How well do first-principles methods describe CePd3In2 (Pnma)?

Volume
- expt.: 19.53 Å³/atom (diffraction)
- calculated, DFT-r2SCAN: 19.8 Å³/atom